DFT results

| Formula | Symmetry | Case | Method | Remark | Result | experiment |
|---|---|---|---|---|---|---|
| CaC2-type barium peroxide | - | - | r²SCAN | - | cell volume per atom 16.6 Å^3/atom | volume 16.52 Å³/atom (diffraction) |
| tetragonal SiAs4Se8 | P-4 | - | diffusion Monte Carlo on cohesion (with LDA's fixed nodes) | - | diffusion Monte Carlo cohesive energy 3.02 eV atom⁻¹ | - |
| monoclinic magnesium metaborate (MgB2O4) | C2/c | - | r²SCAN | - | cell volume per atom 7.8 Å^3/atom | - |
| cubic manganese aluminum carbide (Mn3AlC) | Pm-3m | - | r²SCAN | - | calculated E_gap 0.00 eV | - |
| monoclinic YScO2(O2) | Cm | - | HSE06 | - | calculated E_gap 5.45 eV | - |
| orthorhombic Zr3Fe4Sn4 intermetallic | Pnma | (010) face | r²SCAN | - | surface energy per unit area 1.47 J/m² | - |
| tetragonal lanthanum ruthenium silicide (LaRuSi) | P4/nmm | - | r²SCAN | - | energy of decomposition with release of solid lanthanum 0.36 eV per La atom | - |
| orthorhombic barium aluminum germanide (Ba3Al2Ge2) | Immm | - | r²SCAN | - | D_calc 4.51 g/cc; formation energy with respect to competing phases -22 meV atom⁻¹; E_coh per atom 3.59 eV atom⁻¹; Fermi-level density of states 0.37 per eV per atom | - |
| orthorhombic Zn2TeO5 | Cmcm | - | r²SCAN | - | heat of formation -1.34 eV atom⁻¹ | - |
| MgFeGaO4 | P4122 | - | r²SCAN+U | - | shear modulus μ 95 GPa; E-modulus 245 GPa | - |
| hexagonal barium iron hydride (BaFe2H6) | P6/mmm | - | r²SCAN | - | D_calc 4.57 g/cc; formation energy with respect to competing phases 10 meV atom⁻¹; E_coh per atom 3.08 eV atom⁻¹; Fermi-level density of states 0.16 per eV per atom | - |
| tetragonal La2Co2O3S2(105) surface | I4/mmm | - | r²SCAN | - | valence band maximum below the vacuum level 4.11 eV | - |
| Hf2Bi | I4/mmm | - | r²SCAN+D4 | - | D_calc 13.40 g/cc; formation energy with respect to competing phases 77 meV atom⁻¹; Fermi-level density of states 0.82 per eV per atom | - |
| tetragonal Sc5Ni2Bi intermetallic | I4/mcm | - | r²SCAN | the crystal is unstable | −ΔE_rxn for H2 uptake 2.27 eV per molecule | - |
| trigonal calcium magnesium nitride (CaMg2N2) | P-3m1 | - | diffusion Monte Carlo on cohesion (with LDA's fixed nodes, against r²SCAN) | - | DMC correction to the cohesive energy -0.11 eV atom⁻¹ | - |
| rhombohedral indium telluride (In3Te2) | R-3m | - | r²SCAN+rVV10 | - | cell volume per atom 30.3 Å^3/atom | - |
| fluorite-type NbH2 | Fm-3m | - | r²SCAN | - | cell volume per atom 7.8 Å^3/atom | volume 7.92 Å³/atom (diffraction) |
| monoclinic Mg6SeS5 | C2/m | - | diffusion Monte Carlo on cohesion (with LDA's fixed nodes, against r²SCAN) | - | DMC correction to the cohesive energy -0.03 eV atom⁻¹ | - |
| rhombohedral lanthanum gadolinium oxide (LaGdO2) | R-3m | - | r²SCAN+rVV10 | - | bulk modulus B0 131 GPa | - |
| HfCuGe | I4/mmm | - | the RPA on the volume (on r²SCAN's orbitals) | - | RPA atomic volume 15.77 Å^3/atom | - |
| orthorhombic tantalum iron germanide (TaFeGe) | Pnma | NM calculation | r²SCAN | - | calculated E_gap 0.00 eV | - |
| tetragonal calcium iron boride (CaFeB) | P4/nmm | (001) face | r²SCAN+rVV10 | - | surface energy per unit area 0.66 J/m² | - |
| orthorhombic Ti3GeO8 | C222 | - | r²SCANh | - | magnetization M 0.00 Bohr magnetons per atom | - |
| cubic dirhodium phosphide (Rh2P) | Fm-3m | - | r²SCAN | - | heat of formation -0.84 eV atom⁻¹ | - |